Simulation summary

Cs3Er2Br9 (R-3c) was studied in r2SCAN+rVV10, where its cell volume per atom equals 35.5 Å^3/atom. In the lab, it shows a volume of 35.51 Å³/atom (diffraction).